First-principles data

Q: What does HSE06@PBE give for trigonal HfSnSe$_{4}$ (hafnium tin selenide) in P-3m1 ((0001) in-plane biaxial strain of -1.6%)?
A: The computed min. direct gap is 1.601 eV.

Task: estimate the GGA-PBEsol result for ferroelectric orthorhombic HfO$_{2}$ ((001) in-plane biaxial strain of -2%).
Answer: computed min. direct gap 4.433 eV
In the lab, unstrained HfO2 (monoclinic, P21/c) shows a smallest direct gap of 5.61 eV (powder, 300 K, diffuse reflectance).

Task: estimate the PBE0@PBE result for triclinic SiO$_{2}$ in P1 ((001) in-plane biaxial strain of -3.6%).
Answer: computed min. direct gap 8.370 eV
As measured, unstrained SiO2 (P42/mnm) has an optical gap of 8.75 eV (single crystal, 290 K, optical absorption threshold).

Q: What does GGA-PBEsol give for rhombohedral Li$_{6}$TeO$_{6}$ in R-3?
A: The computed min. direct gap is 3.419 eV.

Task: estimate the GW (G0W0@LDA) result for rhombohedral BaTiO$_{3}$ in R3m ((0001) in-plane biaxial strain of -1.2%).
Answer: computed min. direct gap 4.501 eV
Measurements on unstrained BaTiO3 (tetragonal, P4mm) find a smallest direct gap of 3.13 eV (single crystal, 298 K, from k^2 extrapolation, optical absorption edge).

Task: estimate the PBE0@PBE result for CaZnO2 in P-4m2 (+0.75% biaxial strain in the (001) plane).
Answer: computed min. direct gap 4.165 eV

Task: estimate the GGA-PBEsol result for monoclinic ordered Ge$_{0.25}$Si$_{0.75}$ in P2/m (+1% [100] uniaxial strain).
Answer: computed min. direct gap 0.401 eV

Task: estimate the WC result for a freestanding sheet of ZnGeBr$_{6}$.
Answer: computed min. direct gap 1.531 eV

Task: estimate the PBE+D3(BJ) result for trigonal ordered Mg$_{0.375}$Zn$_{0.625}$O in P3m1 (+2% equibiaxial strain in (11-20), other strain components zero).
Answer: computed min. direct gap 1.288 eV

Q: What does GW (G0W0@PBE) give for hexagonal Cs$_{2}$Te (cesium telluride) in P6$_{3}$/mmc?
A: The computed min. direct gap is 3.172 eV.
As measured, Cs2Te (Pnma) has a band gap of 3.3 eV.

Task: estimate the DFT-LDA result for PbFCl-type SrFBr.
Answer: computed min. direct gap 5.236 eV

Task: estimate the GW (G0W0@PBE) result for CaCdF4 in P4/mmm.
Answer: computed min. direct gap 7.111 eV